Simulation summary

formula; space group; system; method; remark; cell volume per atom [A^3/atom]; measured
Hf2CN; R-3m; +2% biaxial strain in the (11-20) plane; DFT (PBEsol); -; 12; -
TiVGe2; Pmm2; -; DFT (PBE); -; 15; -
K2TaNbO6; R3m; -1.5% biaxial strain in the (0001) plane; rev-vdW-DF2; -; 13; -
Ru2MnSn intermetallic; Fm-3m; -; DFT (r2SCAN); not the ground state; 15; -
MnO2 (manganese dioxide); P42nm; -; DFT (PBE); -; 9; MnO2 (P42/mnm): volume 9.25 Å³/atom (diffraction)
strontium manganese iron oxide Sr2MnFeO6; Fm-3m; at a pressure of 7.5 GPa; DFT (PBE); -; 11; -
hafnium zirconium aluminum carbide Hf3Zr3Al6C10; P3m1; at a pressure of 2.5 GPa; DFT (PBE); -; 12; -
SnSb2Te4; I-4m2; at 4 GPa; PET-MAD-S 1.6 (machine-learned potential); -; 31; SnSb2Te4 (R-3m) at ambient pressure: volume 31.94 Å³/atom (diffraction)
BN (boron nitride); P-6m2; -; non-SCC DFTB (tight binding); -; 8; BN (F-43m): volume 5.91 Å³/atom (diffraction)
B4NP2As; Amm2; -; AM05; -; 11; -
HfSiO4 (hafnium silicate); P-421m; at a pressure of 10 GPa; DFT (PBEsol); -; 10; HfSiO4 (I41/amd) at ambient pressure: volume 10.73 Å³/atom (diffraction)
AgInS2 (silver indium sulfide); Aem2; -; DFT (r2SCAN); -; 25; AgInS2 (R-3m): volume 19.76 Å³/atom (diffraction)
CGeSi6; P3m1; -; DFT (PBE); -; 18; -
Na9Ga4 intermetallic; Cmcm; -; DFT (r2SCAN); -; 26; -
Al2PbSnO6; P4/mmm; -; MACE-MPA-0 (machine-learned potential); -; 14; -
niobium tin carbide MAX phase; -; -; DFT (PBEsol); -; 16; -
HgZnTe2; P-4m2; -; DFT (PBEsol); -; 31; -
Sc5AlN6; C2/m; +0.8% biaxial strain in the (001) plane; DFT (PBE); -; 11; -
platinum zinc oxide PtZnO2; P4/nmm; -; rev-vdW-DF2; -; 12; -
tetragonal lead titanate; -; -; DFT (PBEsol); -; 13; volume 12.68 Å³/atom (298 K, diffraction)
hafnium niobium nitride HfNb2N3; P-3m1; -; DFT (PBEsol); -; 11; -
HfSi (hafnium monosilicide); Cmmm; -; DFT (PBE); -; 18; HfSi (Pnma): volume 16.97 Å³/atom (diffraction)
H2HgGeO4; Pmc21; -; DFT (PBEsol); -; 10; -
delta2-molybdenum mononitride; -; -2.4% isotropic strain within the (10-10) plane; DFT (PBEsol); -; 10; unstrained MoN (P63mc): volume 10.01 Å³/atom (diffraction)